First-principles data

With PET-OMAD-S (machine-learned potential), we obtain for VNb2Ta2N5 (Imm2) (remark: without LO-TO splitting) a highest zone-center phonon frequency of 631 cm⁻¹. Calculations on Pd2Co2Fe3 (R3m) with EAM (force field) (remark: without LO-TO splitting) yield a highest zone-center phonon frequency of 271 cm⁻¹. With PET-OMat-S (machine-learned potential), we obtain for GeHf2N4 (Pm) (remark: without LO-TO splitting) a highest zone-center phonon frequency of 854 cm⁻¹. With PBE, we obtain for SrKCO3F (P-6m2) (ε_[0001] = +1.5%, uniaxial) (remark: without LO-TO splitting) a highest zone-center phonon frequency of 1398 cm⁻¹. Calculations on AlV (P-6m2) (cell parameters taken from TiAl) with PET-OMat-S (machine-learned potential) (remark: without LO-TO splitting) yield a highest zone-center phonon frequency of 273 cm⁻¹. Calculations on SnCsI2Br perovskite (P4/mmm) with PBEsol (remark: without LO-TO splitting) yield a highest zone-center phonon frequency of 50 cm⁻¹. With SevenNet-l3i5 (machine-learned potential), we obtain for Sc5Al2Sb7 (C2/m) (remark: without LO-TO splitting) a highest zone-center phonon frequency of 194 cm⁻¹. Calculations on MnBN2 (P-6m2) with rVV10 (remark: without LO-TO splitting) yield a highest zone-center phonon frequency of 1094 cm⁻¹. With MACE-MPA-0 (machine-learned potential), we obtain for a two-dimensional structure of ordered In0.5Ga0.5Se (biaxial strain ε∥ = +2.25%) (remark: without LO-TO splitting) a highest zone-center phonon frequency of 240 cm⁻¹. Calculations on Ga4NAs2Sb (Pmm2) with PET-OMAD-S (machine-learned potential) (remark: without LO-TO splitting) yield a highest zone-center phonon frequency of 414 cm⁻¹. Calculations on TiMoN2 (P3m1) with PET-OMat-S (machine-learned potential) (remark: without LO-TO splitting) yield a highest zone-center phonon frequency of 606 cm⁻¹. With PET-MAD-S 1.6 (machine-learned potential), we obtain for Sn6SSe3Te2 (C2/m) (remark: without LO-TO splitting) a highest zone-center phonon frequency of 153 cm⁻¹. Experimentally, unstrained SiO2 (rutile (stishovite), P42/mnm) has a highest zone-centre phonon of 967 cm⁻¹ (Raman scattering). Calculations on SiO2 (silicon dioxide) (Imma) ((100) biaxial strain, ε = +1.6%) with Tersoff (force field) (remark: without LO-TO splitting) yield a highest zone-center phonon frequency of 1220 cm⁻¹. With PET-OMat-S (machine-learned potential), we obtain for Mg3Sb2 (magnesium antimonide) (P-3m1) (ε_[0001] = -1.6%, uniaxial) (remark: without LO-TO splitting) a highest zone-center phonon frequency of 239 cm⁻¹. Calculations on PdCuSnBi (Pmm2) with PBE (remark: without LO-TO splitting) yield a highest zone-center phonon frequency of 212 cm⁻¹. Experiment gives unstrained InSb (zincblende, F-43m) a highest zone-centre phonon of 179.6 cm⁻¹ (300 K, polarized micro-Raman). With PET-OMat-S (machine-learned potential), we obtain for zinc-blende InSb (F-43m) (-1% uniaxial strain along [001]) (remark: without LO-TO splitting) a highest zone-center phonon frequency of 162 cm⁻¹.